{"compound": "Cr2NbMoN4", "space_group": "P3m1", "method": "MACE-MPA-0 (machine-learned potential)", "lowest optical phonon at the zone centre (negative if imaginary) [cm⁻¹]": 107.3}
{"compound": "Ca3ZrPd4(110) surface", "space_group": "P4/mmm", "system": "12.0-Å-thick slab", "method": "vdW-DF3-opt1", "remark": "doubtful: it includes the strain energy of another functional's geometry", "surface energy [J/m2]": 1.05}
{"compound": "HfRhSi", "system": "(100) film, about 13 Å thick, with Ti for the outermost Hf", "method": "hybrid DFT (HSE06)", "work function [eV]": 3.15}
{"compound": "Ge3Cl8", "space_group": "P21/c", "method": "r²SCAN+rVV10", "density [g/cm³]": 3.120, "mean distance to the nearest neighbour [Å]": 2.329, "lattice constant a [Å]": 6.932, "lattice constant b [Å]": 6.271, "lattice constant c [Å]": 13.12, "β of the conventional cell [°]": 110.7}
{"compound": "MgLa2GeO6", "space_group": "R-3", "system": "Hf substituting for Mg, 1 in 4", "method": "DFT (r2SCAN)", "substitution energy [eV]": 3.08}
{"compound": "CsCo2Se2", "space_group": "I4/mmm", "system": "Zn substituting for Co, 10% Zn", "method": "DFT (PBEsol)", "density of states within about 0.4 eV of the Fermi level [states/eV per atom]": 0.832, "spin polarisation near the Fermi level [%]": 2.86, "net spin moment of the cell [μB]": 10.13, "largest spin moment on one atom [μB]": 1.110}
{"compound": "Rb2PdPtO4", "space_group": "Pm", "method": "DFT (r2SCAN)", "lattice constant a [Å]": 4.785, "lattice constant b [Å]": 5.982, "lattice constant c [Å]": 6.467}
{"compound": "Ru2ZnO6(001) surface", "space_group": "P42/mnm", "system": "9.1-Å-thick slab", "method": "DFT (r2SCAN)", "density of states within about 0.2 eV of the Fermi level [states/eV per atom]": 0.556}
{"compound": "ScPd5Si", "space_group": "P4/mmm", "system": "lead substituting for silicon (PbSi), sublattice concentration 1/4", "method": "DFT (PBEsol)", "substitution energy [eV]": 2.93}
{"compound": "orthorhombic BeSiN2", "space_group": "Pna21", "system": "Se substituting for N (site 2 of 2), 1 in 32", "method": "r²SCAN+D3(BJ)", "remark": "doubtful: it includes the strain energy of another functional's geometry", "substitution energy [eV]": 7.41}
{"compound": "BaCuSb(11-20) surface", "space_group": "P63/mmc", "system": "4.5-Å-thick slab", "method": "hybrid DFT (HSE06)", "calculated band gap [eV]": 1.54}
{"compound": "Hf4Fe4Ir2Rh2AlIn3", "space_group": "Fmm2", "method": "N12", "density of states within about 0.4 eV of the Fermi level [states/eV per atom]": 0.365, "energy of mixing from Hf2Fe2IrRhAl2 and Hf2Fe2IrRhIn2 in the P-4m2 structure [meV/atom]": 4.582}
{"compound": "TaSi", "space_group": "P213", "method": "DFT (r2SCAN)", "volume [Å³/atom]": 15.8}
{"compound": "SrO2(100) surface", "space_group": "Immm", "system": "6.3-Å-thick slab", "method": "hybrid DFT (HSE06)", "surface energy [J/m2]": 0.83}
{"compound": "Ca4Zn3Cu3Al2", "space_group": "Pm", "method": "DFT (PBEsol)", "formation energy [eV/atom]": -0.25}
{"compound": "Au13In3", "space_group": "P-6m2", "system": "cadmium substituting for indium (CdIn) (site 1 of 2), sublattice concentration 1/6", "method": "DFT (LDA)", "density of states within about 0.4 eV of the Fermi level [states/eV per atom]": 0.283}
{"compound": "CrRu2", "space_group": "C2/m", "system": "(001) surface, 12.0 Å film", "method": "BEEF-vdW", "work function [eV]": 4.98}
{"compound": "NiSb2", "space_group": "Pa-3", "method": "HSE12s", "calculated band gap [eV]": 0.00}
{"compound": "PbHfO3(010) surface", "space_group": "P21/m", "system": "8.6-Å-thick slab", "method": "hybrid DFT (HSE06)", "calculated band gap [eV]": 4.00, "experiment": "bulk PbHfO3 (perovskite, Pbam): band gap 3.4 eV (optical measurement)"}
{"compound": "PtSSe", "space_group": "Cm", "system": "two-dimensional (2D) nanosheet, 2 layers thick", "method": "DFT (r2SCAN)", "remark": "doubtful", "electron affinity [eV]": 4.44}
{"compound": "Ta5Cr", "space_group": "Cmmm", "method": "r²SCAN+rVV10", "density of states within about 0.2 eV of the Fermi level [states/eV per atom]": 1.123}
{"compound": "Fe2Co2Al", "space_group": "R-3m", "method": "TASK", "magnetic moment [μB/atom]": 1.70}
{"compound": "Sc5ZrIn4", "space_group": "P4/mmm", "system": "neutral antisite indium on the scandium sublattice (InSc) (site 3 of 3), 40 atoms/cell", "method": "r²SCAN+D3(BJ)", "density of states within about 0.4 eV of the Fermi level [states/eV per atom]": 0.743}
{"compound": "ScAuIn", "space_group": "P-62m", "method": "SOGGA", "remark": "doubtful: it includes the strain energy of another functional's geometry", "formation energy [eV/atom]": -0.69}
{"compound": "Pd2InF8", "space_group": "C2/m", "system": "neutral hydrogen interstitial (H_i), 33 atoms/cell", "method": "DFT (PBEsol)", "remark": "doubtful: the average over energy may be far from the value at the Fermi level itself, and can even change the other way", "density of states within about 0.4 eV of the Fermi level [states/eV per atom]": 0.252}
{"compound": "Sr3Cu2Fe2As4", "space_group": "P-3m1", "method": "DFT (PBEsol)", "density of states within about 0.4 eV of the Fermi level [states/eV per atom]": 0.533, "spin polarisation near the Fermi level [%]": -38.61, "largest spin moment on one atom [μB]": 2.149}
{"compound": "Zn3SSeTe", "space_group": "Pm", "system": "arsenic substituting for tellurium (AsTe) (site 1 of 2), sublattice concentration 1/4", "method": "TM", "remark": "doubtful: it includes the strain energy of another functional's geometry", "substitution energy [eV]": 1.05}
{"compound": "Zr2Nb2BiSb", "space_group": "Cmcm", "method": "PET-OMat-S (machine-learned potential)", "volume [Å³/atom]": 22.1}
{"compound": "GeO", "space_group": "Pca21", "system": "two-dimensional (2D) nanosheet, 1-layer-thick film", "method": "TM", "remark": "doubtful: the result may have an error that comes from the set-up or the analysis", "electron affinity [eV]": 3.05}
{"compound": "Ag5Cu", "space_group": "Amm2", "system": "Pt substituting for Cu, 1 in 6", "method": "MACE-MPA-0 (machine-learned potential)", "substitution energy [eV]": -0.43}
{"compound": "InGa3Al2Sb6", "space_group": "P2", "method": "DFT (PBEsol)", "density of states within about 0.4 eV of the Fermi level [states/eV per atom]": 0.383}
{"compound": "Gd2Ge2O7(110) surface", "space_group": "C2/m", "system": "11.1-Å-thick slab", "method": "r²SCAN+SOC", "largest spin moment on one atom [μB]": 6.732, "largest orbital moment on one atom, in size [μB]": 0.004}